Crystal  Space group  Case  measured  Method  Remark  Result
Na$_{2}$SrO$_{2}$  P$\bar{3}$m1  (11$\bar{2}$0)-oriented surface, 5.6-Å-thick slab  -  HISS+SOC  -  ionization energy 4.6 eV
Ga$_{5}$ScN$_{6}$  C2/m  -  -  DFT-PBEsol  -  atomic volume 10 Å³/atom
ZrHg  P4/mmm  Ta substituting for Zr, 1 in 16  -  DFT-HSE06  -  electronic density of states near the Fermi level (within about 0.4 eV) 0.744 states/eV per atom
Sc$_{5}$Co$_{2}$As  Fmmm  neutral arsenic-on-cobalt antisite, 32-atom supercell  -  HSEsol  -  electronic density of states near the Fermi level (within about 0.4 eV) 0.622 states/eV per atom
RbKMg$_{2}$Bi$_{2}$  P4mm  -  -  PET-OMAD-S (machine-learned potential)  -  elastic stiffness c44 8.86 GPa; Hill-averaged Poisson ratio 0.250; longitudinal acoustic velocity (polycrystalline average) 2.674 km s⁻¹; polycrystalline transverse sound velocity 1.544 km s⁻¹; elastic Debye temperature θ$_{D}$ 157.5 K
TaRh  P4/mmm  (1 0 1)-oriented surface, 4.6-Å-thick slab  -  DFT-r2SCAN  -  mean distance to the closest neighbouring atom 2.637 Å; slab thickness d between the centres of the outermost atoms 2.627 Å; minimum interatomic distance 2.637 Å
TaNbC  P3m1  -  -  PET-OMAD-S (machine-learned potential)  -  formation energy from the elements -0.6 eV atom⁻¹
CaPb  P4/mmm  (1 1 0)-oriented surface, 15.1-Å-thick slab  -  DFT (LDA)  doubtful: it includes the strain energy of another functional's geometry  E$_{surf}$ 0.6 J m-2
InGa$_{4}$As$_{5}$  Cm  (0 1 0)-oriented surface, 8.1-Å-thick slab  -  DFT-PBEsol  -  ionization energy 5.0 eV
ScPdIn$_{2}$  Cmcm  (0 0 1)-oriented surface, 14.5-Å-thick slab  -  r²SCAN+D3(BJ)-ATM  doubtful: it includes the strain energy of another functional's geometry  E$_{surf}$ 1.5 J m-2
LaFe$_{2}$AlO$_{6}$  Imm2  (1 0 0)-oriented surface, 8.4-Å-thick slab  -  DFT-r2SCAN  -  mean distance to the closest neighbouring atom 1.972 Å; slab thickness d between the centres of the outermost atoms 7.646 Å; minimum interatomic distance 1.851 Å
RuAg$_{2}$O$_{2}$F$_{4}$  C2/m  -  -  DFT (LDA)  -  atomic volume 12 Å³/atom
Sc$_{4}$Pt$_{2}$NiZn  R$\bar{3}$m  substitutional zirconium on the scandium site (14-fold site), substitution level 1/16  -  DFT-HSE06  -  electronic density of states near the Fermi level (within about 0.4 eV) 0.504 states/eV per atom
Ca$_{2}$CuAl$_{3}$  P6$_{3}$/mmc  (10$\bar{1}$0)-oriented surface, 4.8-Å-thick slab  -  DFT-r2SCAN  -  E$_{surf}$ 0.8 J m-2
BaAlNbO$_{5}$  C2/c  -  -  DFT-HSE06  -  formation energy from the elements -3.1 eV atom⁻¹
ReCoSr₂O₆  P2₁/c, #14  -  -  SCAN+rVV10  not the ground state; doubtful  largest on-site spin moment 2.440 μ_B
Ti$_{2}$In$_{5}$  P4/mbm  substitutional silver on the indium site (site 1 of 2), substitution level 1/20  -  DFT-r2SCAN  -  electronic density of states near the Fermi level (within about 0.4 eV) 0.677 states/eV per atom
Sr$_{3}$Cu$_{2}$Ga$_{7}$  C2/m  (1 0 0)-oriented surface, 9.1-Å-thick slab  -  BEEF-vdW  -  electronic density of states near the Fermi level (within about 0.2 eV) 0.463 states/eV per atom
AgCo4MnSe8  F-43m  -  -  DFT-PBEsol  -  electronic density of states near the Fermi level (within about 0.4 eV) 0.379 states/eV per atom; spin polarization ratio near the Fermi energy 21.55 %; largest on-site spin moment 3.551 μ_B
W$_{3}$Mo$_{2}$Ge$_{2}$Si$_{8}$  C2/m  (0 0 1)-oriented surface, 11.4-Å-thick slab  -  DFT-PBEsol  -  electronic density of states near the Fermi level (within about 0.2 eV) 0.505 states/eV per atom
Pt$_{2}$Ni$_{12}$Ge$_{7}$  P$\bar{6}$  substitutional silicon on the germanium site (site 1 of 3), substitution level 1/14  -  r²SCAN+SOC  -  electronic density of states near the Fermi level (within about 0.4 eV) 0.436 states/eV per atom
Pb$_{2}$SeTe  Pm  substitutional bismuth on the tellurium site (site 3 of 3), substitution level 1/6  undoped PbSe0.5Te0.5 (alloy, Fm-3m): band gap 0.3 eV (300 K, optical gap)  DFT-HSE06  -  calculated largest gap near E$_{F}$ 0.522 eV; calculated HOMO-LUMO energy gap ΔE$_{HL}$ 0.000 eV
ZrRh3Ge2  P63/mmc  (10-10) surface, 3.7 Å film  -  DFT-HSE06  -  electronic density of states near the Fermi level (within about 0.2 eV) 0.525 states/eV per atom
Ni$_{6}$Zn$_{2}$N  Fm$\bar{3}$m  -  -  PET-OMat-S (machine-learned potential)  -  longitudinal acoustic velocity (polycrystalline average) 5.661 km s⁻¹; polycrystalline transverse sound velocity 2.917 km s⁻¹; elastic Debye temperature θ$_{D}$ 439.9 K